First-principles data

Formula; Space group; Case; Theory; Remark; Result; expt.
Sc2N; P63mc; +3.6% biaxial strain in the (11-20) plane, other dimensions held; DFT-PBEsol; -; "density of states within about 0.2 eV of the Fermi level 0.938 states/eV per atom; energy relative to the unstrained cell 29.22 meV/atom; mean in-plane stress, positive in tension 7.497 GPa"; -
Ag1 Au1 Sc1 Y1; #216; -; DFT-PBEsol; -; "elastic constant C44 26.62 GPa; Poisson's ratio (Hill average) 0.377; longitudinal speed of sound in a polycrystal 3.826 km/s; transverse speed of sound in a polycrystal 1.702 km/s; elastic Debye temperature 207.7 K"; -
alpha-CuInSe2; -; -; DFT-r2SCAN; -; "shear modulus (Hill average) 23.14 GPa; Young's modulus (Hill average) 61.69 GPa; elastic constant C11 79.24 GPa; elastic constant C12 52.08 GPa; elastic constant C13 52.70 GPa; elastic constant C33 80.88 GPa"; shear modulus = 21.81 GPa (polycrystal, 295 K, from pulse-echo speeds of sound), Young's modulus = 58.94 GPa (polycrystal, 295 K, from pulse-echo speeds of sound)
Al3 As5 B1 Ga1; #160; -; GFN1-xTB (tight binding); -; volume 20.4 Å³ per atom; -
Al6 Cu1 Ti1; #65; -; rSCAN; -; density of states within about 0.2 eV of the Fermi level 0.653 states/eV per atom; -
Se3 Sn2 Sr1; #164; -; DFT-PBEsol; doubtful: the gap is so narrow that the bands may be inverted; mean electron mass 0.15 electron masses; -
L10 NiFe; P4/mmm; -; DFT-r2SCAN; -; net moment 1.77 μB per atom; Fe0.5Ni0.5 (alloy, Fm-3m): saturation moment per atom = 1.65 μB (magnetisation)
Zr2CS MAX phase; P63/mmc; +3% biaxial strain in the (10-10) plane, other dimensions held; DFT-HSE06; -; calculated band gap 0.00 eV; unstrained Zr2CS (211 MAX phase, hexagonal, P63/mmc): band gap = 0 eV (metallic, no gap)
CaTlInBr4; Cm; -; DFT-r2SCAN; -; "hole mass (harmonic mean over directions) 1.772 m_e; highest zone-centre vibration of the computed cell 203.1 cm⁻¹; energy of mixing from CaTl2Br4 and CaIn2Br4 in the C2/m structure 2.486 meV/atom"; -
Mg2 N4 Ta1 V1; #10; fixed Mg2TiTaN4 cell; DFT-r2SCAN; -; calculated band gap 0.00 eV; -
cubic Laves phase TiCr2; -; (001) biaxial strain, ε = +1.5%; DFT-PBEsol; -; lowest optical phonon at the zone centre (negative if imaginary) 226.1 cm⁻¹; -
Bi1 Sb1 Sc2; #194; P = 4 GPa; DFT (LDA); -; volume 23.8 Å³ per atom; -
Heusler TiCo2Sn; Fm-3m; -; DFT-PBEsol; -; lowest optical phonon at the zone centre (negative if imaginary) 201.2 cm⁻¹; -
ordered Cs1.5Rb0.5Te; #115; (001) biaxial strain, ε = +0.75%; PET-OMat-S (machine-learned potential); -; "energy relative to the unstrained cell 0.401 meV/atom; mean in-plane stress, positive in tension 0.143 GPa"; -
In1 Sc2 Zr1; #123; (001) biaxial strain, ε = +1%; DFT-HSE06; without LO-TO splitting; top optical phonon 216 cm⁻¹; -
Cd1 F4 Rb2; #139; +1.6% (001) biaxial strain, out-of-plane dimension fixed; DFT-HSE06; -; calculated band gap 5.93 eV; -
LaRhNiGa2; I-4m2; on the lattice of SrRhNiGa2; rVV10; -; density of states within about 0.2 eV of the Fermi level 0.717 states/eV per atom; -
Ag3NbSe4; P-43m; -; DFT-r2SCAN; -; energy of formation -0.50 eV per atom; -
NaCl-type GaSb; -; -; DFT-HSE06; doubtful: it includes the strain energy of another functional's geometry; energy relative to the zinc blende structure 306.9 meV/atom; -
Al2 Cu1 Pt1 Ru2; #5; -; PET-OMat-S (machine-learned potential); -; energy of formation -0.35 eV per atom; -
Ni1 Pt1 Zn1 Zr1; #119; -; optB88-vdW; doubtful: it includes the strain energy of another functional's geometry; energy of formation -0.65 eV per atom; -
Ge1 Pt2 Sn1 Zr2; #160; -; SevenNet-0 (machine-learned potential); without LO-TO splitting; top optical phonon 177 cm⁻¹; -
As1 Er1 O1 Zn1; #166; -; DFT-r2SCAN; -; "density of states within about 0.2 eV of the Fermi level 1.052 states/eV per atom; spin polarisation near the Fermi level -94.72 %; largest spin moment on one atom 2.853 μB"; -
Ca2 K1 O5 Ta1; #71; -; DFT-PBEsol; -; mean electron mass 1.16 electron masses; -
Ca1 Mg2 Sb2; #164; -; MVS; -; calculated smallest direct gap 2.671 eV; -
Au1 Ga1 S2; #9; -; DFT-PBEsol; -; static permittivity 11.1; -
baddeleyite-type TiO2; #14; -; B3PW91; -; calculated band gap 4.07 eV; TiO2 (phase not stated): band gap = 3.0 eV (bulk)
Au2 Ca1 Li2 Y1; #8; -; DFT-HSE06; -; "density of states within about 0.4 eV of the Fermi level 0.487 states/eV per atom; highest zone-centre vibration of the computed cell 379.6 cm⁻¹"; -
O6 Sc1 Ta1 Zr1; #102; +2.4% (001) biaxial strain, out-of-plane dimension fixed; DFT-PBEsol; doubtful: two programs disagree under PBEsol; energy relative to the unstrained cell 17.95 meV/atom; -
CsLiZrF6; P312; -; r²SCAN+D3(BJ)-ATM; -; static permittivity 6.0; -
Fe4 Ir1; #87; ε_[110] = +1%, uniaxial; DFT-PBEsol; -; lowest optical phonon at the zone centre (negative if imaginary) 165.6 cm⁻¹; -
As1 In5 P3 Sb1; #8; (001) biaxial strain, ε = +0.75%; PET-MAD-S 1.6 (machine-learned potential); without LO-TO splitting; top optical phonon 318 cm⁻¹; -